{"compound": "monoclinic InMoN2", "space_group": "C2/m", "method": "r²SCAN", "atomic volume [Å^3/atom]": 13}
{"compound": "triclinic CrIr2MoO10", "space_group": "P1", "method": "r²SCAN", "atomic volume [Å^3/atom]": 11}
{"compound": "Ag2HfGeO5", "space_group": "Pna21", "method": "r²SCAN", "atomic volume [Å^3/atom]": 14}
{"compound": "orthorhombic Ge3N4Y2", "space_group": "Pma2", "method": "r²SCAN", "atomic volume [Å^3/atom]": 15}
{"compound": "orthorhombic BFe2Mn", "space_group": "Pnma", "method": "PBEsol", "atomic volume [Å^3/atom]": 9}
{"compound": "Mo2Re2H3", "space_group": "Pbam", "method": "r²SCAN", "atomic volume [Å^3/atom]": 9}
{"compound": "monoclinic CO5SbTi", "space_group": "P21/m", "method": "r²SCAN+U+rVV10", "atomic volume [Å^3/atom]": 13}
{"compound": "orthorhombic AlBCo", "space_group": "Pmmm", "method": "r²SCAN", "atomic volume [Å^3/atom]": 10}
{"compound": "MgCoCu", "space_group": "Imma", "method": "r²SCAN", "atomic volume [Å^3/atom]": 14}
{"compound": "orthorhombic Te2W", "method": "r²SCAN+rVV10", "atomic volume [Å^3/atom]": 26}
{"compound": "Na2ZnSn", "space_group": "P63/mmc", "method": "r²SCAN+rVV10", "atomic volume [Å^3/atom]": 24}
{"compound": "FeSnSe2O6", "space_group": "P-1", "method": "r²SCAN+U+rVV10", "atomic volume [Å^3/atom]": 14}
{"compound": "monoclinic Bi2Se5Si", "space_group": "C2/m", "method": "r²SCAN+rVV10", "atomic volume [Å^3/atom]": 28}
{"compound": "tetragonal FeZr2", "space_group": "I4/mmm", "method": "r²SCAN", "atomic volume [Å^3/atom]": 19, "expt.": "FeZr2 (I4/mcm): volume 19.01 Å³/atom (diffraction)"}
{"compound": "orthorhombic In2MgN4Si", "space_group": "Pna21", "method": "r²SCAN", "atomic volume [Å^3/atom]": 13}
{"compound": "hexagonal As4HfNi4", "space_group": "P-6m2", "method": "r²SCAN+rVV10", "atomic volume [Å^3/atom]": 15}
{"compound": "Y7Mg2H10", "space_group": "I4/mmm", "method": "r²SCAN", "atomic volume [Å^3/atom]": 15}
{"compound": "cubic Ge3Zr", "space_group": "Pm-3m", "method": "r²SCAN", "atomic volume [Å^3/atom]": 18}
{"compound": "monoclinic RhS3V", "space_group": "P21/m", "method": "r²SCAN+rVV10", "atomic volume [Å^3/atom]": 17}
{"compound": "triclinic BiLa2S5", "space_group": "P-1", "method": "r²SCAN+rVV10", "atomic volume [Å^3/atom]": 25}
{"compound": "monoclinic HfO5Ti2", "space_group": "P21", "method": "r²SCAN+U", "atomic volume [Å^3/atom]": 13}
{"compound": "triclinic O24Ru4Sr8TeW", "space_group": "P-1", "method": "r²SCAN", "atomic volume [Å^3/atom]": 13}
{"compound": "trigonal IrSe2", "space_group": "P-3m1", "system": "no spin", "method": "r²SCAN+rVV10", "atomic volume [Å^3/atom]": 22, "expt.": "IrSe2 (Pnma): volume 19.35 Å³/atom (diffraction)"}
{"compound": "rhombohedral MnRe4", "space_group": "R-3m", "method": "r²SCAN", "atomic volume [Å^3/atom]": 15}